Compound & Space group & System & Method & Remark & Result & lab value \\
\hline
NiSrSiN(100) slab & No. 129 & 5.6 Å slab & SevenNet-0 (machine-learned potential) & - & surface energy 0.95 J/m^2 & - \\
Ta$_2$FeO$_6$ & No. 12 & - & HSE06 & - & mean separation ⟨d⟩ between tantalum and its 4 closest neighbors 1.906 angstrom & - \\
cubic inverse perovskite Ca$_3$GeO & - & substitutional arsenic impurity at the germanium site, 1-in-8 replacement & PBEsol+D3(BJ) & doubtful: it includes the strain energy of another functional's geometry & energy of substitution -0.71 eV & - \\
Mn$_2$LaSr$_2$O$_7$ & No. 107 & neutral lanthanum monovacancy, 48-site supercell & PBEsol & - & spin polarization P close to the Fermi level 89.54 %; M$_{tot}$ per cell 25 μ_B; max. atomic spin moment m$_s$ 2.615 μ_B & - \\
Zn$_2$Sc$_2$O$_5$(10$\bar{1}$0) slab & No. 164 & 5.5 Å slab & r²SCAN & - & electron affinity (EA) 4.32 eV & - \\
SnAgLa$_3$S$_7$ & No. 173 & - & r²SCAN & - & a 10.49 angstrom; lattice parameter c 6.048 angstrom & a = 10.378, c = 5.99 Å (hexagonal) \\
CdZn4S5 & Imm2 & (100) surface, 5.8 Å film & PBEsol & - & computed E$_g$^dir 2.254 eV & CdZn4S5 (alloy, F-43m): band gap = 3.25 eV (film, 190 nm, optical absorption) \\
Cu$_4$Ru$_5$NiIr$_2$ & No. 8 & - & PBEsol & - & V/N 12.8 Å3/atom & - \\
ScAs & No. 194 & substitutional hafnium impurity at the scandium site, 1-in-16 replacement & GAM & - & near-Fermi-level density of states (DOS, window half-width ≈ 0.4 eV) 0.261 states/eV per atom & - \\
Na2ZnPH & P21/m & (100) surface, 12.0 Å film & HISS & - & computed E$_g$^dir 1.775 eV & - \\
YSc4 & I4/m & (110) surface, 5.2 Å film & r²SCAN & - & average nearest-neighbor distance 3.035 angstrom; z$_{max}$ − z$_{min}$ of the slab's atomic positions 4.108 angstrom; minimum distance between any two atoms 2.982 angstrom & - \\
Lu2S2Te & Immm & (010) surface, 10.4 Å film & r²SCAN & - & valence band maximum below the vacuum level 5.79 eV & - \\
WMn$_3$O$_6$ & No. 146 & substitutional gold impurity at the manganese site (site 2 of 3), 1-in-12 replacement & vdW-DF-cx & - & M$_{tot}$ per cell 16 μ_B; max. atomic spin moment m$_s$ 4.415 μ_B & - \\
DyOs$_2$Si$_2$ & I4/mmm & - & r²SCAN & - & near-Fermi-level density of states (DOS, window half-width ≈ 0.4 eV) 1.071 states/eV per atom; spin polarization P close to the Fermi level -51.70 %; max. atomic spin moment m$_s$ 4.625 μ_B & - \\
Pd$_6$ScLa & No. 123 & neutral scandium-on-lanthanum antisite, 32-site supercell & rev-vdW-DF2 & - & near-Fermi-level density of states (DOS, window half-width ≈ 0.4 eV) 0.568 states/eV per atom & - \\
In$_6$ZnSiN$_8$ & No. 111 & substitutional tin impurity at the silicon site, 1-in-4 replacement & HISS & - & computed largest E$_g$ near the Fermi energy 1.506 eV; computed HOMO-LUMO gap 1.506 eV & - \\